{"formula": "Cr₂Co₂Rh₂Ga₇", "sg": "R3̄m", "xc": "DFT (r2SCAN)", "volume [Å³ per atom]": 13.7}
{"formula": "Mn₃Ta₂O₈", "sg": "I4₁/a", "xc": "r²SCAN+U", "volume [Å³ per atom]": 12.0, "experiment": "volume = 11.81 Å³/atom (100 K, diffraction)"}
{"formula": "CsRbWO₂F₄", "sg": "Ama2", "xc": "DFT (r2SCAN)", "volume [Å³ per atom]": 18.0}
{"formula": "Cu2In9N8", "sg": "I-4m2", "xc": "DFT (r2SCAN)", "volume [Å³ per atom]": 15.8}
{"formula": "CaLaCoN₂", "sg": "Pnma", "xc": "DFT (r2SCAN)", "volume [Å³ per atom]": 16.6}
{"formula": "NaAl(CN₂)₂", "sg": "Pnma", "xc": "r²SCAN+rVV10", "volume [Å³ per atom]": 13.5}
{"formula": "Pr₂MoB₂O₉", "sg": "P1̄", "xc": "hybrid DFT (HSE06)", "volume [Å³ per atom]": 13.0, "experiment": "volume = 12.74 Å³/atom (291 K, diffraction)"}
{"formula": "CuAu-type copper indium sulfide", "xc": "hybrid DFT (HSE06)", "volume [Å³ per atom]": 21.5, "experiment": "CuInS2 (I-42d): volume = 21.04 Å³/atom (diffraction)"}
{"formula": "AuOCl", "sg": "R-3", "xc": "DFT (r2SCAN)", "volume [Å³ per atom]": 19.4, "experiment": "volume = 18.98 Å³/atom (diffraction)"}
{"formula": "ScAsS", "sg": "P3m1", "xc": "DFT (r2SCAN)", "volume [Å³ per atom]": 22.4}
{"formula": "Sr₃Au₂Al₂O₅", "sg": "I2₁3", "xc": "DFT (r2SCAN)", "volume [Å³ per atom]": 17.9}
{"formula": "Sr2Bi2O5", "sg": "Pnma", "xc": "DFT (r2SCAN)", "volume [Å³ per atom]": 19.0}
{"formula": "NbTeS₄", "sg": "P2₁/c", "xc": "vdW-DF3-opt2", "volume [Å³ per atom]": 23.1}
{"formula": "Ca3AlO", "sg": "Pm-3m", "xc": "DFT (r2SCAN)", "volume [Å³ per atom]": 22.4}
{"formula": "AcHg₂", "sg": "Imma", "xc": "DFT-PBEsol", "volume [Å³ per atom]": 27.7}
{"formula": "CsK₈Br", "sg": "I4/mmm", "xc": "optB86b-vdW", "volume [Å³ per atom]": 66.1}
{"formula": "Mg₅Si₃", "sg": "P6₃/mcm", "xc": "DFT (r2SCAN)", "volume [Å³ per atom]": 19.3}
{"formula": "ZnAl₂SnN₄", "sg": "I4̄2m", "xc": "DFT (r2SCAN)", "volume [Å³ per atom]": 11.8}
{"formula": "Cu₄ZnS₅", "sg": "P3m1", "xc": "DFT (r2SCAN)", "volume [Å³ per atom]": 17.4}
{"formula": "Hg₃Ta₄O₁₂", "sg": "R3m", "xc": "DFT (r2SCAN)", "volume [Å³ per atom]": 15.4}
{"formula": "aluminum vanadate", "sg": "Imma", "xc": "DFT (r2SCAN)", "volume [Å³ per atom]": 9.5}
{"formula": "TiNbMn₂Co₄", "sg": "P4/mmm", "xc": "DFT (r2SCAN)", "volume [Å³ per atom]": 12.9}
{"formula": "Cs₂AgGaBr₄Cl₂", "sg": "I4/mmm", "xc": "r²SCAN+rVV10", "volume [Å³ per atom]": 29.5}
{"formula": "ordered Sr₀.₄Ca₀.₆Si", "sg": "Cmcm", "xc": "DFT (r2SCAN)", "volume [Å³ per atom]": 25.3}